DFT results

PBE run on ZrTi2 [P63/mmc] finished: maximum local magnetic moment = 0.77 Bohr magnetons, saturation magnetization = 0.22 T, magnitude of the spin polarisation P at the Fermi energy = 18 %, lowest energy among non-FM spin configurations, referenced to FM = 1.2 meV per magnetic atom
r²SCAN run on YMgCo2Ni2 [#44] finished: maximum local magnetic moment = 1.63 Bohr magnetons, saturation magnetization = 0.46 T, magnitude of the spin polarisation P at the Fermi energy = 14 %, lowest energy among non-FM spin configurations, referenced to FM = 33 meV per magnetic atom
HSE06+D3 run on TlCu2O2 [Imma] finished: maximum local magnetic moment = 0.69 Bohr magnetons, saturation magnetization = 0.16 T, lowest energy among non-FM spin configurations, referenced to FM = 3 meV per magnetic atom
HSE06 run on potassium dithioferrate [#15] finished: maximum local magnetic moment = 3.62 Bohr magnetons, saturation magnetization = 0.00 T [measured: ordered moment 2.43 μB (powder, for Fe, neutron diffraction)]